DFT results

formula; symmetry; case; theory; result; experiment
Pb3Ge5Se2Te6; Cm; -1% axial strain in the [100] direction; LAK; electron effective mass 0.44 electron masses; -
BiGaO3; P4mm; -; DFT (LDA); hole mass (harmonic mean over directions) 0.666 m_e; -
WGaP; C2; (001)-plane biaxial strain: +4.5%; DFT-r2SCAN; "longest distance from P to its first shell of neighbours 3.209 Å; strain normal to the (001) plane -2.701 %"; -
Pt2PdFe9; P4/mmm; -; EAM (force field); "shear modulus (Hill average) 33.04 GPa; Young's modulus (Hill average) 92.36 GPa; elastic constant C11 177.1 GPa; elastic constant C12 136.6 GPa; elastic constant C13 148.2 GPa; elastic constant C33 148.3 GPa"; -
Pr2Zr2O5S2; I4/mmm; at a pressure of 2.5 GPa; TASK; magnetic moment 0.36 μB per atom; -
C18H24N2O4; P-1; at 2 GPa; r2SCAN+D3(BJ); calculated smallest direct gap 1.079 eV; -
La9Mn2Sn3; P-3m1; -; BLYP; density of states within about 0.4 eV of the Fermi level 0.753 states/eV per atom; -
Ru5NiSi6; C2/m; +2% uniaxial strain along [010]; SevenNet-l3i5 (machine-learned potential); volume 12.7 Å³ per atom; -
Ti2NiSi2; P4/mbm; lattice parameters set to Ti2IrSi2 values; optB88-vdW; density of states within about 0.2 eV of the Fermi level 0.629 states/eV per atom; -
Mg2In2O5; P6_3/mmc; -; DFT-HSE06; calculated band gap 2.91 eV; -
Pb3Mg2Se2Te3; Immm; -; DFT-PBEsol; formation energy -0.62 eV per atom; -
SnO2; Pbca; -; DFT-PBEsol; volume 12.8 Å³ per atom; SnO2 (P42/mnm): volume 11.91 Å³/atom (diffraction)